DFT results

According to DFT (PBEsol), GeO₄Zr (Pmma) has a formation energy of -2.54 eV atom⁻¹.
According to MACE-MPA-0 (machine-learned potential), KLaHfSnO6 (P4mm) (+3.6% biaxial strain in the (001) plane) has a strain energy of 31.39 meV atom⁻¹ and a mean in-plane normal stress in the tension-positive convention of 9.464 GPa.
According to PBE0, GaN has a computed energy gap of 3.95 eV. Measurements on it find a band gap of 3.4 eV (wurtzite, optical).
At the DFT (PBE) level, Hf₃O₈Zr (P1) shows a bulk elastic modulus of 200 GPa.